First-principles data

BaMgO6ReSr (No. 216) ([001] axis strained by +1.5%, remaining dimensions unchanged) was studied in GGA-PBE, where its net moment equals 0.1 μB per atom. O6TiY3 (No. 189) was studied in GGA-PBEsol, where its net moment equals 0.1 μB per atom. AlCoCu (No. 216) was studied in DFT-LDA, where its net moment equals 0.0 μB per atom. Within PBE+U, O4TiV (No. 11) (biaxially strained by -1.5% in the (100) plane) is found to have a net moment of 0.2 μB per atom. Within GGA-PBEsol, Co4TaW (No. 216) is found to have a net moment of 0.1 μB per atom. Cd2MnO3 (No. 71) was studied in PBE+U, where its net moment equals 0.0 μB per atom. Within GGA-PBEsol, Fe3Te3Tl (No. 176) (uniaxial strain ε = +2.4% along [0001]) is found to have a net moment of 0.9 μB per atom. Within PBEsol0, Li2FeO3 (Cmc21) (+2% biaxial strain in the (100) plane) is found to have a net moment of 0.0 μB per atom. Within PBE+U, BiLu2Mn2O7 (No. 36) is found to have a net moment of 0.0 μB per atom. Within r²SCAN, K2LiO6Os2 (No. 148) is found to have a net moment of 0.1 μB per atom. Within GGA-PBE, Mn2RuNbO6 (R3) (remark: not the ground state) is found to have a net moment of 0.9 μB per atom. Al9CdMnMo (No. 187) was studied in r²SCAN, where its net moment equals 0.2 μB per atom. Within DFT-LDA, Fe3Mn2Ni7 (No. 69) (biaxially strained by -1% in the (001) plane) is found to have a net moment of 1.4 μB per atom. Co8Ga8Hf6Pd7 (No. 160) was studied in GGA-PBE, where its net moment equals 0.2 μB per atom. CoFeNi2 (No. 25) was studied in r²SCAN, where its net moment equals 1.5 μB per atom. Within GGA-PBEsol, As2EuIn2 (No. 194) ([1-100] axis strained by +2%, remaining dimensions unchanged) is found to have a net moment of 1.4 μB per atom. In experiments on unstrained As2EuIn2 (P63/mmc), the saturation moment per atom is 1.38 μB (single crystal, in a saturating field, 2 K, magnetization isotherm).